| Compound | Symmetry | Case | Theory | Remark | E_vac − E_CBM [eV] | experiment |
|---|---|---|---|---|---|---|
| MgZnO2 | P3m1 | (11-20) surface, 9.8 Å film | WC | - | 3.7 | - |
| (1 1 1)-oriented cesium hexachlorogermanate surface | Fm-3m | film thickness 17.1 Å | PBE | - | 4.2 | - |
| SnGeS₂Se₂ | Pm | atomically thin sheet, 2-layer-thick film | LDA | doubtful | 6.2 | - |
| (10-10)-oriented Sc₂AlN₃ surface | P-3m1 | film thickness 13.4 Å | HSEsol | - | 2.7 | - |
| (0 0 1)-oriented β-sodium tetrahydroborate surface | P4₂/nmc | film thickness 14.5 Å | r²SCAN | - | 0.5 | - |
| (1 1 1)-oriented diamond-cubic germanium surface | Fd-3m | 16.4 Å layer with hydrogen surface passivation | r²SCAN | - | 3.9 | - |
| (0001)-oriented β-silicon nitride surface | P6₃/m | film thickness 7.3 Å | PBEsol | - | 4.0 | Si3N4 (amorphous): electron affinity 2.1 eV |
| (11-20)-oriented CdHgTe₂ surface | R3m | film thickness 4.7 Å | rSCAN | - | 3.7 | - |
| (1 0 0)-oriented rutile germania surface | - | film thickness 8.9 Å | PBE+D3 | - | 6.3 | - |
| (0001)-oriented ilmenite cadmium metastannate surface | R-3 | film thickness 15.0 Å | PBE | - | 4.8 | - |
| (11-20)-oriented Al₄P₂AsSb surface | R3m | film thickness 4.0 Å | revPBE+D3(BJ) | - | 3.6 | - |
| bismuth oxide bromide | - | Pb substitutional on Bi in a sheet, 1 out of 8 | PBEsol | doubtful | 6.8 | - |
| (10-11)-oriented CaZn₂Sb₂ surface | P-3m1 | film thickness 13.8 Å | PBE | - | 3.6 | - |
| aluminum arsenide | - | film with its surfaces parallel to the (110) planes, thickness ≈ 12 Å, P substituted for the outermost As | rSCAN | - | 4.3 | - |
| Al2CS | R3m | (11-20) surface, 5.2 Å film | r²SCAN | - | 4.1 | - |
| Cd3SeS2 | Imm2 | (100) surface, 4.2 Å film | r2SCAN+D3(BJ) | - | 3.7 | - |
| LiAgReI₆ | R3 | atomically thin sheet, 1-layer | HSE06@PBE | - | 4.6 | - |
| Sb₂Se₂Te | R-3m | atomically thin sheet, 2-layer-thick film | r2SCAN+D3(BJ) | doubtful: the k-points may have missed a band edge, or a crossing of bands | 4.6 | - |
| Cd5S3Se2 | R3m | (11-20) surface, 4.3 Å film | PBE | - | 3.9 | - |
| (1 0 0)-oriented α-cadmium sulphate surface | - | film thickness 13.0 Å | r2SCAN+D3(BJ) | - | 4.3 | - |
| (1 1 0)-oriented beta-mercuric sulfide surface | F-43m | film thickness 8.3 Å | PBEsol | - | 4.8 | - |
| (10-10)-oriented wurtzite gallium(III) nitride surface | P6₃mc | film thickness 11.2 Å | revPBE | - | 3.8 | electron affinity 4.06 eV ((10-10) face, scanning tunnelling spectroscopy in vacuum) |
| (0 1 0)-oriented BaNCSCl surface | P2₁/m | film thickness 9.1 Å | r²SCAN | - | 1.5 | - |
| HgSO4 | Pmn21 | (100) surface, 6.6 Å film | PBEsol | - | 5.7 | - |